DFT results

TlIn2GaTe4 [I222]
functional: DFT-r2SCAN
volume per atom: 33 Å3/atom

InNi6Te2 [I4mm]
functional: DFT-r2SCAN
volume per atom: 15 Å3/atom

L12 Cu3Al [Pm-3m]
functional: DFT-r2SCAN
volume per atom: 12 Å3/atom

ZrCuSiAs [P4/nmm]
functional: DFT-r2SCAN
volume per atom: 16 Å3/atom

CuHfSi2 [P4/nmm]
functional: DFT-r2SCAN
volume per atom: 15 Å3/atom

L10 AgPd
functional: DFT-r2SCAN
volume per atom: 16 Å3/atom

IrSb [P6_3/mmc]
functional: r²SCAN+rVV10
volume per atom: 19 Å3/atom

beta-quartz GeO2
functional: DFT-r2SCAN
volume per atom: 16 Å3/atom
experiment: GeO2 (P42/mnm): volume = 9.26 Å³/atom (diffraction)

B3FeMo4 [I4/mcm]
functional: DFT-r2SCAN
volume per atom: 11 Å3/atom

SbTi2Zr [Cmcm]
functional: DFT-r2SCAN
volume per atom: 20 Å3/atom

B4NbTi2 [Imm2]
functional: DFT-r2SCAN
volume per atom: 10 Å3/atom

Co2FeGe3 [Cmmm]
functional: DFT-r2SCAN
volume per atom: 14 Å3/atom